1. In2GaBN4 (Cm): DFT (PBE) D$_{calc}$ 6.269 g/cm^3, nearest-neighbor distance averaged over all atoms 1.815 Å, unit-cell parameter a 11.67 Å, b 3.244 Å, c 5.680 Å, cell angle beta (conventional cell) 115.5 °
2. CaCd$_{2}$N$_{2}$ (I4/mmm, No. 139): DFT (PBEsol) D$_{calc}$ 6.066 g/cm^3, nearest-neighbor distance averaged over all atoms 2.273 Å, unit-cell parameter a 3.392 Å, c 13.94 Å, ⟨d$_{NN}$⟩ (Ca site, 2-fold coordination) 2.240 Å
3. Sn$_{8}$Cu$_{3}$Au$_{5}$ (P2/m, No. 10), +2% [001] uniaxial strain, lateral dimensions fixed: DFT (PBEsol) density of states within about 0.4 eV of the Fermi energy 0.358 states/eV per atom, strain energy E$_{s}$ 4.048 meV per atom, stress along the uniaxial loading direction (positive for tension) 3.172 GPa
4. Sn$_{2}$CO$_{6}$ (C222, No. 21): DFT-LDA conduction-band effective mass 0.46 m0
5. Cd2I3Cl (R-3m), +1.6% biaxial strain in the (0001) plane: PBE+D3(BJ) conduction-band effective mass 0.47 m0
6. PdRuGe$_{2}$ (Pmc2$_{1}$, No. 26): PET-OMAD-S (machine-learned potential) polycrystalline shear modulus in the Voigt-Reuss-Hill approximation 76.34 GPa, Young's modulus E in the Hill approximation 198.3 GPa, Poisson's ratio from the Hill-averaged bulk and shear moduli 0.299, longitudinal wave velocity of the polycrystalline aggregate 5.223 km s⁻¹, transverse elastic wave velocity in the polycrystal 2.799 km s⁻¹, elastic-constant Debye temperature T$_{D}$ 377.1 K
7. CdCoBr4, sheet: hybrid DFT (HSE06) largest atomic spin magnetic moment 2.695 μB
8. ordered Sc$_{0.5}$In$_{0.5}$N (R$\bar{3}$m, No. 166): GW (G0W0 from PBE) theoretical minimum direct energy gap 3.339 eV
9. ordered InSe$_{0.5}$S$_{0.5}$ (P$\bar{6}$m2, No. 187), under biaxial strain of -1.5% in the (0001) plane: PBEsol+D3(BJ) (remark: doubtful: it includes the strain energy of another functional's geometry) strain energy E$_{s}$ -5.404 meV per atom
10. PbTaS$_{3}$Te (P3m1, No. 156), at 0.5 gigapascals: PBE+D3(BJ) volume 23.1 Å³/atom
11. Y$_{2}$O$_{3}$ (R$\bar{3}$c, No. 167): DFT (PBE) theoretical energy gap 4.50 eV; vs measured: Y2O3 (Ia-3): optical gap 5.61 eV (polycrystal, Tauc analysis of the UV absorption edge)
12. MoTi (C2/m, No. 12): WC (remark: doubtful: it includes the strain energy of another functional's geometry) formation energy from the elements 0.08 eV per atom
13. Ni$_{3}$PdSi$_{2}$ (P$\bar{3}$m1, No. 164): SevenNet-0 (machine-learned potential) frequency of the lowest Γ-point optical mode (negative values denote imaginary frequencies) 111.0 cm⁻¹
14. NiWTi$_{2}$Si$_{4}$ (Pm, No. 6), under biaxial strain of -3% in the (100) plane: MACE-MPA-0 (machine-learned potential) strain energy E$_{s}$ 17.22 meV per atom, half-trace of the in-plane stress tensor (compression negative) -6.758 GPa
15. Zr$_{2}$PbBaO$_{6}$ (Pmm2, No. 25), under biaxial strain of +1.5% in the (001) plane: vdW-DF volume 15.9 Å³/atom
16. ordered Si$_{0.5}$Ge$_{0.5}$ (Pmm2, No. 25): SevenNet-l3i5 (machine-learned potential) compression modulus 79 GPa
17. Al$_{2}$ZnSe$_{4}$, 2D sheet: revPBE (remark: without LO-TO splitting) highest phonon wavenumber at q = 0 (without LO–TO splitting) 448 cm⁻¹
18. ordered AlP$_{0.5}$As$_{0.5}$ (F$\bar{4}$3m, No. 216): PET-OMAD-S (machine-learned potential) polycrystalline shear modulus in the Voigt-Reuss-Hill approximation 38.53 GPa, Young's modulus E in the Hill approximation 98.84 GPa, highest phonon frequency at q = 0 for the cell used in the calculation 410.8 cm⁻¹, relative energy E$_{rel}$ (reference: P$\bar{4}$m2 ordering) 1.526 meV per atom
19. TaPb$_{2}$ScO$_{6}$ (Pmm2, No. 25), +2% [001] uniaxial strain, lateral dimensions fixed: DFT (PBE) strain energy E$_{s}$ 0.913 meV per atom, stress along the uniaxial loading direction (positive for tension) 1.321 GPa
20. TaWCN (Pmm2), -1.5% uniaxial strain along [001]: rev-vdW-DF2 volume 10.5 Å³/atom
21. Ba2SnTiO6 (P4/mmm), +1% biaxial strain in the (110) plane, other dimensions held: rigid-ion Morse (force field) strain energy E$_{s}$ 3.128 meV per atom, half-trace of the in-plane stress tensor (compression negative) 3.640 GPa
22. Zr$_{3}$GeSn$_{2}$ (Cm, No. 8): DFT (PBE) formation energy from the elements -0.46 eV per atom
23. ordered Hf$_{0.25}$Zr$_{0.5}$Ti$_{0.25}$Si (Pm, No. 6), uniaxial [001] strain of -1%: DFT (PBE) longest Hf bond length in the first coordination shell 2.887 Å, mean transverse strain ε$_{trans}$ 0.228 %
24. MgHg$_{2}$STe$_{2}$ (Imm2, No. 44), +2% [100] uniaxial strain, lateral dimensions fixed: DFT (PBEsol) strain energy E$_{s}$ 2.694 meV per atom, stress along the uniaxial loading direction (positive for tension) 1.433 GPa